First-principles data

In the lab, bulk AgAlO2 (Pna21) shows a band gap of 2.83 eV. Calculations on a (10-10) slab of silver aluminate (space group P63/mmc, No. 194) (10.0 Å slab) with SG4 yield a theoretical band-gap energy of 1.18 eV.
With r²SCAN+SOC, we obtain for Ga2Mo2Ti (space group P4/mbm, No. 127) a theoretical band-gap energy of 0.00 eV.
Calculations on a (110) slab of OTi2Zn (space group Cmcm, No. 63) (8.7 Å slab) with DFT-HSE06 yield a theoretical band-gap energy of 0.00 eV.
With DFT-r2SCAN, we obtain for CuOSc3 (space group Cmcm, No. 63) a theoretical band-gap energy of 0.00 eV.